crystal & symmetry & case & observed & theory & result \\
\hline
hexagonal zirconium monoxide & - & - & ZrO (Fm-3m): volume = 12.33 Å³/atom (diffraction) & r²SCAN & V/N 13 Å³/atom \\
Pd5Cu & Cmmm, #65 & - & - & r²SCAN & V/N 14 Å³/atom \\
ordered W0.5Mo0.5S0.5Se1.5 & Pm, #6 & +0.8% uniaxial strain along [010] & - & PBE0@PBE & theoretical E_gap 2.0 eV \\
Ca4Au3Sb & I4/mmm, #139 & - & - & HSE06 & C33 78.22 GPa; C44 24.62 GPa; VRH Poisson's ratio 0.281; polycrystalline longitudinal sound velocity 3.352 km/s; S-wave velocity of the polycrystalline material 1.849 km/s; Debye temperature (elastic) 208.9 K \\
Y6N5F & C2/m, #12 & -1% biaxial strain in the (001) plane & - & PET-MAD-S 1.6 (machine-learned potential) & V/N 15 Å³/atom \\
BaNi2Ga & P6_3/mmc, #194 & - & - & HSE06 & lowest q = 0 optical phonon frequency ν_opt (minus sign if imaginary) 14.27 cm⁻¹ \\
Ru3Ge & Fm-3m & on the lattice of Co3Ge & - & PBEsol+SOC & theoretical E_gap 0.0 eV \\
B6P5As & Cm, #8 & - & - & PET-MAD-S 1.6 (machine-learned potential) & V/N 12 Å³/atom \\
ordered Ba0.25Ca0.75MgPH & I4mm, #107 & - & - & PBEsol & compression modulus 45 GPa \\
MnFe6Ge6 & P6/mmm, #191 & +2% uniaxial strain along [11-20], other dimensions held & - & SevenNet-l3i5 (machine-learned potential) & strain-induced change in total energy 3.421 meV per atom; uniaxial stress (tension positive) 3.953 GPa \\
HfWNbC3 & P3m1, #156 & - & - & mBEEF & V/N 11 Å³/atom \\
Zn2Cd2S2SeTe & C2 & - & - & HSE06 & optical absorption threshold at 10 per micron 3.395 eV; spectral reflectance at 589 nm 21.15 %; refractive index at a wavelength of 589 nm 2.703; k (589 nm) 0.027; refractive index at a wavelength of 193 nm 2.551; k (193 nm) 1.912 \\
Ti2Co2SiGe & Pm & Pm order with 42% unlike pairs & - & PET-OMat-S (machine-learned potential) & V/N 13 Å³/atom \\
C15 TaCo2 & Fd-3m, #227 & - & - & PBEsol & compression modulus 272 GPa \\
MnZnF4 & P2_12_12, #18 & - & - & r²SCAN & V/N 12 Å³/atom \\
C10H12N2O4 & P-1, #2 & - & - & HSE06+D3(BJ) & theoretical E_gap 5.3 eV \\